First-principles data

HSE06 hybrid DFT run on orthorhombic BaEr2CuO5 in #71 finished: net magnetic moment = 0.8 μB per atom
r2SCAN meta-GGA run on cubic MoCo4Pt in #216, +3% (001) biaxial strain (remark: doubtful) finished: net magnetic moment = 1.1 μB per atom
rMGGAC run on monoclinic MnPtSe4 in #12 finished: net magnetic moment = 0.5 μB per atom
GGA-PBEsol run on monoclinic Na2CuF4 in #14, +2.4% (010) biaxial strain finished: net magnetic moment = 0.1 μB per atom
HSE12s run on FeIrPtGa in F-43m, on the lattice of FeIrNiGa finished: net magnetic moment = 1.2 μB per atom
r2SCAN meta-GGA run on Pt3Ir2Co5 in P3m1 finished: net magnetic moment = 1.1 μB per atom
r²SCAN+rVV10 run on monoclinic V2CrRh5 in #8 finished: net magnetic moment = 0.4 μB per atom
GGA-PBEsol run on monoclinic FeCoB2 in #11, P21/m ordered phase, 60% dissimilar pairs finished: net magnetic moment = 0.2 μB per atom
EV93 run on TaMnSe5 in P21/m, -0.75% uniaxial strain along [010] (remark: not the ground state) finished: net magnetic moment = 0.5 μB per atom
GGA-PBEsol run on cubic RbNiF3 in #221, using the KNiF3 cell parameters finished: net magnetic moment = 0.0 μB per atom [experiment: unstrained RbNiF3 (6H hexagonal perovskite, P63/mmc): saturation moment per atom 0.152 μB (4.2 K)]
HSE06 hybrid DFT run on ZrCrAl6 in P4/mmm finished: net magnetic moment = 0.3 μB per atom
DFT-LDA run on hexagonal ZrCo5 in #191 finished: net magnetic moment = 1.0 μB per atom
HSE06 hybrid DFT run on tetragonal CrZrNbN3 in #107 finished: net magnetic moment = 0.4 μB per atom
GGA-PBEsol run on Ho2CN2O2 in P-3m1, at 5 GPa finished: net magnetic moment = 1.1 μB per atom
DFT-LDA run on triclinic C10H8Br2F2Sb2Ni in #2, using the C10H8Br2F2Sb2Pt cell parameters finished: net magnetic moment = 0.0 μB per atom
HSE06 hybrid DFT run on orthorhombic MnCo3Pd in #44, -3.6% biaxial strain in (010), no Poisson relaxation finished: net magnetic moment = 1.9 μB per atom
GGA-PBEsol run on tetragonal TaMnCoRh in #119 finished: net magnetic moment = 0.0 μB per atom
GGA-PBEsol run on tetragonal Ag4CoAl5 in #123 finished: net magnetic moment = 0.1 μB per atom
r2SCAN meta-GGA run on calcite-type FeBO3 in R-3c, -2% uniaxial strain along [0001] finished: net magnetic moment = 0.0 μB per atom
GGA-PBEsol run on orthorhombic CrPt3 in #59 (remark: not the ground state) finished: net magnetic moment = 0.5 μB per atom [experiment: Cr0.25Pt0.75 (Pm-3m): saturation moment per atom 0.63 μB (spontaneous magnetization)]
GGA-PBEsol run on orthorhombic Pd6CoAl2 in #69, +1% (001) biaxial strain finished: net magnetic moment = 0.2 μB per atom
v2-sregTM run on tetragonal Co2Ni9As in #123, -1.6% (001) biaxial strain finished: net magnetic moment = 0.7 μB per atom
GGA-PBEsol run on cubic TiCoCu4 in #216 finished: net magnetic moment = 0.0 μB per atom
DFT-LDA run on tetragonal RbBiV2O6 in #121 finished: net magnetic moment = 0.1 μB per atom
r2SCAN meta-GGA run on cubic CrMn2Pd in #225 finished: net magnetic moment = 3.1 μB per atom
optB86b-vdW run on tetragonal Ti2Co4NiIr in #123, using the Ti2Co4IrPt cell parameters finished: net magnetic moment = 0.2 μB per atom
DFT-LDA run on tetragonal MoCo3 in #139, using the MoPt3 cell parameters finished: net magnetic moment = 0.6 μB per atom
GGA-PBEsol run on monoclinic Ni4Co2AuIn3 in #6, +1.5% biaxial strain in (001), no Poisson relaxation finished: net magnetic moment = 0.4 μB per atom
HSE06 hybrid DFT run on monoclinic BaLaNiSbO6 in #8 finished: net magnetic moment = 0.2 μB per atom
CAM-B3LYP run on monoclinic CrGaSe3 in #11, spins antiparallel between neighbouring (010) planes finished: net magnetic moment = 0.0 μB per atom
GGA-PBEsol run on tetragonal LaMnAl6 in #123, spins antiparallel between neighbouring (110) planes finished: net magnetic moment = 0.0 μB per atom
OFR2 run on URu2Si2 in I4/mmm (remark: not the ground state) finished: net magnetic moment = 0.4 μB per atom